{"formula": "AuIn2", "sg": "Fm-3m", "case": "+3% biaxial strain in the (111) plane", "xc": "RPBE", "lowest optical phonon at the zone centre (negative if imaginary) [cm⁻¹]": 91.31}
{"formula": "K1 Li1 S1", "sg": "P4/nmm", "xc": "SCAN", "calculated smallest direct gap [eV]": 3.787}
{"formula": "zinc-blende GaSb", "xc": "GGA-PBEsol", "lattice constant a [Å]": 6.107, "density [g/cm³]": 5.583, "mean distance to the nearest neighbour [Å]": 2.645, "shortest distance from Ga to its first shell of neighbours [Å]": 2.645, "longest distance from Ga to its first shell of neighbours [Å]": 2.645, "observed": "a = 6.09 Å (single crystal, 300 K), density = 5.6 g/cm³ (zincblende, 300 K)"}
{"formula": "Cs2 I6 Te1", "sg": "Fm-3m", "case": "+0.8% equibiaxial strain in (001)", "xc": "HSE06@PBE", "calculated band gap [eV]": 1.75, "observed": "unstrained Cs2 I6 Te1 (Fm-3m): optical gap = 1.52 eV (optical)"}
{"formula": "ordered Sr2.5Ca0.5NBi", "sg": "I4/mmm", "xc": "GGA-PBEsol", "volume [Å³/atom]": 26.9}
{"formula": "Ga1 In1 N1 Sb1", "sg": "R3m", "xc": "MACE-MPA-0 (machine-learned potential)", "remark": "without LO-TO splitting", "highest zone-center phonon [cm-1]": 465}
{"formula": "ordered In0.5Al0.5N", "sg": "P3m1", "case": "-1.6% equibiaxial strain in (0001)", "xc": "AM05", "energy relative to the unstrained cell [meV/atom]": 6.656, "mean in-plane stress, positive in tension [GPa]": -5.218}
{"formula": "rutile-type OsO2", "case": "+2% equibiaxial strain in (001)", "xc": "GGA-PBE", "density of states within about 0.2 eV of the Fermi level [states/eV per atom]": 0.542}
{"formula": "wurtzite ZnS", "case": "at 2.5 GPa", "xc": "GGA-PBEsol", "change in volume [%]": -2.935}
{"formula": "ordered Si0.5Ge0.5", "sg": "P-6m2", "xc": "WC", "formation energy [eV/atom]": 0.03}
{"formula": "rock-salt ScSb", "sg": "Fm-3m", "xc": "GGA-PBEsol", "lattice constant a [Å]": 5.804, "density [g/cm³]": 5.663, "mean distance to the nearest neighbour [Å]": 2.902, "shortest distance from Sc to its first shell of neighbours [Å]": 2.902, "longest distance from Sc to its first shell of neighbours [Å]": 2.902, "observed": "a = 5.859 Å (NaCl type)"}
{"formula": "In2PAs", "sg": "P-4m2", "xc": "GW (G₀W₀@PBE)", "calculated band gap [eV]": 0.59}
{"formula": "Mg8SnGe3", "sg": "Pm-3m", "xc": "GGA-PBEsol", "density [g/cm³]": 3.276, "mean distance to the nearest neighbour [Å]": 2.784, "lattice constant a [Å]": 6.457, "mean distance from Ge to its 8 nearest neighbours [Å]": 2.778, "mean distance from Sn to its 8 nearest neighbours [Å]": 2.851}
{"formula": "AuCu2In", "sg": "P3m1", "xc": "PET-OMat-S (machine-learned potential)", "remark": "doubtful: it relaxed to a cell whose proportions differ from the given one's by over 8%", "volume [Å³/atom]": 16.9}
{"formula": "Te1 Zn1", "sg": "P6_3/mmc", "xc": "GGA-PBEsol", "density [g/cm³]": 7.010, "mean distance to the nearest neighbour [Å]": 2.838, "lattice constant a [Å]": 3.998, "lattice constant c [Å]": 6.603, "shortest distance from Zn to another atom [Å]": 2.838, "observed": "Te1 Zn1 (zincblende, F-43m): density = 5.64 g/cm³"}
{"formula": "Au2 Bi1 Sn1", "sg": "P-6m2", "xc": "GGA-PBEsol", "remark": "without LO-TO splitting", "highest zone-center phonon [cm-1]": 156}